Computed values

According to SevenNet-l3i5 (machine-learned potential), orthorhombic HfGe2SiO8 [Pmmm, no. 47] (remark: without LO-TO splitting) has a highest zone-center phonon of 881 cm-1.

At the PET-OMat-S (machine-learned potential) level, tetragonal LaVZn2 [P4/mmm, no. 123] (remark: not the ground state; without LO-TO splitting) shows a highest zone-center phonon of 193 cm-1.

At the PET-OMAD-S (machine-learned potential) level, WC-type NbN [P-6m2] (at 10 GPa) (remark: without LO-TO splitting) shows a highest zone-center phonon of 578 cm-1.

At the DFT-LDA level, Li2SrGeS4 [I-42m] (-0.8% biaxial strain in the (001) plane) (remark: without LO-TO splitting) shows a highest zone-center phonon of 416 cm-1.

According to GFN1-xTB (tight binding), GeSi5 [Pmma] (at 3 GPa) (remark: without LO-TO splitting) has a highest zone-center phonon of 468 cm-1.

In experiments on unstrained Si (Fd-3m), the highest zone-centre phonon is 520 cm⁻¹ (Raman scattering). At the spline MEAM (force field) level, R8 silicon [R-3, no. 148] (-1% biaxial strain in the (0001) plane) (remark: doubtful: this method may have relaxed the cell to another structure than the given one; without LO-TO splitting) shows a highest zone-center phonon of 592 cm-1.

According to PET-MAD-S 1.6 (machine-learned potential), tetragonal YSc4N5 [I4/m, no. 87] (+2% biaxial strain in the (110) plane) (remark: without LO-TO splitting) has a highest zone-center phonon of 563 cm-1.

Measurements on unstrained LiF (Fm-3m) find a highest zone-centre phonon of 305.2 cm⁻¹. According to GGA-PBE, rock salt lithium fluoride (+1% biaxial strain in the (001) plane, other dimensions held) (remark: without LO-TO splitting) has a highest zone-center phonon of 274 cm-1.